Computed values

[GGA-PBEsol] ScTiC2 (scandium titanium carbide) (#166), wavelength: 633, thickness: 10: yellowness (b*) = 5, CIELAB chroma = 5, solar absorptivity of a planar surface = 38 %, visible light transmittance of a film 10 nm thick = 36 %, bandwidth of hyperbolic dispersion = 0.00 eV, reflectance difference between polarizations at 633 nm = 1 points
[r²SCAN] LiMgPdIn (F-43m): bulk resistivity at room temperature = 5.6 μΩ cm
[r²SCAN] Pt9Si (platinum silicide) (#65): magnetic moment per atom = 0.00 Bohr magnetons per atom
[G0W0@r²SCAN] PbHfO3 (R3c), start: r²SCAN: min. Eg^dir (G0W0, r2SCAN start) = 4.44 eV, lowest direct bandgap relative to the fundamental bandgap (one-shot GW from r2SCAN) = 0.00 eV; vs experiment: PbHfO3 (perovskite, Pbam): band gap 3.4 eV (optical measurement)
[r²SCAN+rVV10] KTlCl2 (P4/mmm): average volume per atom = 31.3 Å³/atom
[r²SCAN] Na2Cu2ZrS4 (sodium copper zirconium sulfide) (#12): theoretical smallest direct gap = 0.11 eV
[r²SCAN] NaMgSb (sodium magnesium antimonide) (#216): enthalpy of formation = -0.59 eV per atom
[r²SCAN, for the best-conducting or the mean polarisation] Li-Pd-Ga compound LiPdGa (#216): lowest plasmon energy for the most conductive or the average polarisation = 8.03 eV
[Boltzmann equation in PET-MAD, on a structure that the potential relaxed and DFT didn't] Rb3AsSe4 (#161), temperature: 300: relative coherence contribution to the lattice thermal conductivity at 300 K (BTE, machine-learned potential) = 44 %, τ_4ph⁻¹/τ_tot⁻¹ for heat-carrying phonons at T = 300 K (machine-learned potential, Boltzmann equation) = 17 %, mean free path above which phonons carry half of the heat at 300 K (Boltzmann transport, machine-learned potential) = 1.9 nm
[r²SCAN+U] Li3Ni5FeO9 (lithium nickel iron oxide) (#12) (remark: the magnetic order is undecided): largest atom-resolved magnetic moment = 3.95 μ_B, saturation magnetisation μ_0M_s = 0.15 T, E(lowest non-FM order) − E(FM) = -16 meV per magnetic atom
[HSE06] Si2H2Te (#63): theoretical smallest direct gap = 0.95 eV
[an independent-particle absorption spectrum (PBE, shifted to HSE06's gap)] Li2Sr2As2Te (#166), gap: HSE06, wavelength: 589, thickness: 500: theoretical absorption onset offset E_onset − Eg = 0.03 eV, spread in the absorption edge across light polarizations = 0.33 eV
[r²SCAN] Ta-Nb compound Ta2Nb3 (#139): volumetric mass density = 11.80 g/cc, energy relative to competing phases = 1 meV/atom, total DOS at the Fermi energy = 1.35 per eV per atom
[HSE06] LiTaN2 (R-3m): theoretical electronic band gap = 2.13 eV
[r²SCAN] wurtz-stannite Li2CdGeS4: volumetric mass density = 3.18 g/cc, energy relative to competing phases = -11 meV/atom, cohesion energy = 3.49 eV per atom
[HSE06] BaTa2S4 (Pmm2): theoretical smallest direct gap = 1.25 eV
[r²SCAN] BeInGaSe4 (beryllium indium gallium selenide) (#82): average volume per atom = 24.1 Å³/atom
[GGA-PBEsol] Pd-Hg-In compound Pd4HgIn3 (#229): enthalpy of formation = -0.46 eV per atom
[r²SCAN+rVV10] Pt3Pb2Te2 (platinum lead telluride) (#164): solar absorptivity of a planar surface = 37 %, −Re(ε)/Im(ε) at a wavelength of 1064 nm = 0.58, reflectivity at 1064 nm = 71 %, visible light transmittance of a film 10 nm thick = 21 %, reflectance difference between polarizations at 1064 nm = 15 points, middle principal plasma frequency normalised by the highest = 1
[r²SCAN+rVV10] BaRh2P2 (barium rhodium phosphide) (#139): average volume per atom = 19.6 Å³/atom
[r²SCAN, of the electrons alone, at long wavelengths] Cs3LiAg2Te3 (cesium lithium silver telluride) (#38): optical birefringence = 0.434, RI = 2.278
[r²SCAN+rVV10] magnesium fluoride (MgF2) (#87): magnetic moment per atom = 0.00 Bohr magnetons per atom
[evGW0 from r²SCAN] KSrGaH6 (potassium strontium gallium hydride) (#216): minimum direct band gap (evGW0) = 4.99 eV
[r²SCAN] Y2Rh3Ge (yttrium rhodium germanide) (#166): average volume per atom = 17.6 Å³/atom